Simulation summary

compound  space group  system  functional  calculated largest energy gap near the Fermi level [eV]  calculated energy gap between occupied and unoccupied states [eV]  experiment
trigonal potassium bismuth sulfide  P-3m1, trigonal  neutral bismuth-on-sulfur antisite, periodic cell with 36 atoms  r2SCAN  1.036  0.000  undoped KBiS2 (R-3m): band gap = 1.55 eV (powder, diffuse reflectance)